First-principles data

Task: estimate the DFT-HSE06 result for intermetallic Hf2Al [No. 139] (remark: without LO-TO splitting).
Answer: ω_max(Γ) 267 1/cm

Q: What does SevenNet-l3i5 (machine-learned potential) give for intermetallic PdFe4 [No. 12] (remark: without LO-TO splitting)?
A: The ω_max(Γ) is 289 1/cm.

Measurements on Si0.5Ge0.5 (diamond-type random alloy, Fd-3m) find a highest zone-centre phonon of 490 cm⁻¹ (film, 300 K, Raman scattering).
Q: What does DFT-PBEsol give for SiGe [P-6m2] (+0.75% biaxial strain in the (10-10) plane) (remark: without LO-TO splitting)?
A: The ω_max(Γ) is 453 1/cm.

Q: What does GAM give for intermetallic V4W [No. 87] (remark: without LO-TO splitting)?
A: The ω_max(Γ) is 268 1/cm.

Task: estimate the MACE-MPA-0 (machine-learned potential) result for Cs3OsS4 (cesium osmium sulfide) [No. 139] (remark: doubtful: it relaxed to a cell whose proportions differ from the given one's by over 8%; without LO-TO splitting).
Answer: ω_max(Γ) 382 1/cm

Q: What does SevenNet-l3i5 (machine-learned potential) give for intermetallic Co3PtCu3 [No. 160] (remark: without LO-TO splitting)?
A: The ω_max(Γ) is 327 1/cm.

Q: What does DFT-HSE06 give for Ba2InO4 (barium indium oxide) [No. 139] (remark: without LO-TO splitting)?
A: The ω_max(Γ) is 598 1/cm.

Task: estimate the PET-MAD-S 1.6 (machine-learned potential) result for Ba2SrCu3In9 [Fmm2] (remark: without LO-TO splitting).
Answer: ω_max(Γ) 192 1/cm

Task: estimate the DFT-r2SCAN result for CsRbLi2Te2 [P4mm] (remark: without LO-TO splitting).
Answer: ω_max(Γ) 314 1/cm

Task: estimate the Stillinger-Weber (force field) result for Zn3SeTe2 [Cc] (remark: without LO-TO splitting).
Answer: ω_max(Γ) 312 1/cm

Task: estimate the MACE-MPA-0 (machine-learned potential) result for Sc2Pd3ZnSi4 [P-4m2] (remark: without LO-TO splitting).
Answer: ω_max(Γ) 366 1/cm

Q: What does PET-OMat-S (machine-learned potential) give for intermetallic Sc3CoCu2 [No. 123] (remark: without LO-TO splitting)?
A: The ω_max(Γ) is 262 1/cm.

Task: estimate the SevenNet-l3i5+D3(BJ) (machine-learned potential) result for Hf4SnS9Se [P3m1] (remark: without LO-TO splitting).
Answer: ω_max(Γ) 349 1/cm

Task: estimate the PET-OMat-S (machine-learned potential) result for Ti2NbWC3 (titanium niobium tungsten carbide) [No. 8] (remark: without LO-TO splitting).
Answer: ω_max(Γ) 697 1/cm

Task: estimate the DFT-PBEsol result for CuZr [Pm-3m] (+4.5% uniaxial strain along [111]) (remark: without LO-TO splitting).
Answer: ω_max(Γ) 170 1/cm

Task: estimate the r2SCAN+D3(BJ) result for Nb5O2 (niobium oxide) [No. 139] (remark: without LO-TO splitting).
Answer: ω_max(Γ) 446 1/cm